| compound | symmetry | method | remark | E_f [eV/atom] | experimental value |
|---|---|---|---|---|---|
| NaN3 | R-3m | LDA | - | -0.36 | formation enthalpy = 21.7 kJ/mol, or 0.0562 eV/atom (298.15 K) |
| CaAl2Ga2 | P-3m1, #164 | r²SCAN | - | -0.23 | - |
| Ti2Mg | P63/mmc, #194 | PET-OMat-S (machine-learned potential) | - | 0.25 | - |
| SrZn2Sb2 | P-3m1 | r²SCAN | - | -0.60 | - |
| ordered YSb0.25P0.75 | Pm-3m, #221 | PBEsol | - | -1.47 | - |
| TiVMoC2 | R3m | PET-OMat-S (machine-learned potential) | - | -0.51 | - |
| Ti2TaWN2 | P4mm, #99 | revPBE | - | -0.41 | - |
| HfZr2N3 | P-3m1, #164 | PBE | - | -1.74 | - |
| zinc-blende CdSe | - | PBEsol | - | -0.56 | CdSe (wurtzite, P63mc): formation enthalpy = -34.6 kcal/mol (298 K) |
| gamma-TiCu | - | BLYP+SOC | doubtful: it includes the strain energy of another functional's geometry | -0.10 | formation enthalpy = -22.25 kJ/mol (calorimetry) |
| NbSiAs | P4/nmm | PBE | - | -0.60 | - |
| W3Mo2 | R-3m | SevenNet-l3i5 (machine-learned potential) | - | -0.02 | - |
| ordered Ta0.5Nb0.5Ge | P-6m2, #187 | PBE | doubtful: it includes the strain energy of another functional's geometry | 0.28 | - |
| Hf2WCN2 | P3m1 | r²SCAN | - | -0.94 | - |
| TaVC | P3m1, #156 | r²SCAN | - | -0.61 | - |
| TaW3 | Cmmm, #65 | PBEsol | - | -0.06 | - |
| MgZn2O3 | I4/mmm, #139 | AM05 | doubtful: it includes the strain energy of another functional's geometry | -1.98 | - |
| LaIn3 | Pm-3m, #221 | AM05 | doubtful: it includes the strain energy of another functional's geometry | -0.51 | formation enthalpy = -209 kJ/mol (AuCu3 type, 298 K, calorimetry) |
| HfMoC | P3m1, #156 | r²SCAN | - | -0.51 | - |
| NbTiN2 | P4/nmm, #129 | PBEsol | - | -1.54 | - |
| TiNbC | P3m1 | PBEsol | - | -0.60 | - |
| GaInSb2 | C222 | MS2 | - | 0.00 | - |
| Li4I3Br | Pm-3m | vdW-DF | doubtful: it includes the strain energy of another functional's geometry | -1.55 | - |
| PbAg2S2 | P-3m1 | LDA | doubtful: it includes the strain energy of another functional's geometry | -0.26 | - |